Computed values

With HSEsol, we obtain for Al2Mo5 (R-3m) an atomic volume of 15.1 Å^3/atom.
With SevenNet-l3i5 (machine-learned potential), we obtain for Cs6Ag3AuI2 (C2) an atomic volume of 57.5 Å^3/atom.
Calculations on Sr2CaAg3 (P-3m1) with r2SCAN+D3(BJ) yield an atomic volume of 27.3 Å^3/atom.
Calculations on ordered InP0.25As0.25Sb0.5 (Amm2) with WC yield an atomic volume of 30.9 Å^3/atom.
With PET-MAD-S 1.6 (machine-learned potential), we obtain for AuAl (I4/mcm) an atomic volume of 23.1 Å^3/atom.
With Stillinger-Weber (force field), we obtain for Cd4ZnS4Te (R3m) an atomic volume of 25.3 Å^3/atom.
With r²SCAN, we obtain for ordered Hf0.5Zr2.5CP (Amm2) an atomic volume of 16.5 Å^3/atom.
With SevenNet-0+D3(BJ) (machine-learned potential), we obtain for Bi2SiO5 (Cmc21) an atomic volume of 13.9 Å^3/atom.
Calculations on NaCoNi2O6 (C2/m) with r2SCAN+rVV10 yield an atomic volume of 11.0 Å^3/atom.
With r²SCAN, we obtain for Ge2Sn4S4TeSe (Cm) an atomic volume of 26.7 Å^3/atom.
With r²SCAN, we obtain for ordered Rb2AgP0.5As0.5 (Amm2) an atomic volume of 32.2 Å^3/atom.
Calculations on Nb4CoRu3Al2 (C2) with HSE06 yield an atomic volume of 15.6 Å^3/atom.
With r²SCAN, we obtain for Pb8Te7Se (Fmm2) an atomic volume of 34.5 Å^3/atom.
With HSE06, we obtain for Hg3SeTe2 (Cm) an atomic volume of 33.4 Å^3/atom.
With GGA-PBEsol, we obtain for gallium monophosphide (P4_2/mnm) an atomic volume of 21.2 Å^3/atom. Experiment gives GaP (F-43m) a volume of 20.24 Å³/atom (diffraction).
Calculations on VAu2 (Cmcm) with PET-OMat-S (machine-learned potential) (remark: doubtful) yield an atomic volume of 16.7 Å^3/atom. In experiments on it, the volume is 15.93 Å³/atom (diffraction).
Calculations on Au2GeSb (R-3m) with GGA-PBEsol yield an atomic volume of 20.6 Å^3/atom.
Calculations on wolframite-type scandium orthotantalate with SevenNet-0 (machine-learned potential) yield an atomic volume of 12.0 Å^3/atom.
Calculations on NiAs-type IrSn with PET-OMAD-S (machine-learned potential) yield an atomic volume of 19.2 Å^3/atom. Measurements on it find a volume of 19.05 Å³/atom (diffraction).
Calculations on NbMoWSSe5 (Cm) with r2SCAN+D3(BJ) yield an atomic volume of 20.5 Å^3/atom.
With GGA-PBEsol, we obtain for YbNi2Si2 (I4/mmm) an atomic volume of 14.4 Å^3/atom.
With r²SCAN, we obtain for CoNi5Al9 (R3) an atomic volume of 13.5 Å^3/atom.
Calculations on cadmium metatantalate (C2/m) with MACE-MPA-0 (machine-learned potential) yield an atomic volume of 13.9 Å^3/atom.
With r2SCAN+D3(BJ)-ATM, we obtain for Mg5Zn4 (I4/mmm) an atomic volume of 17.6 Å^3/atom.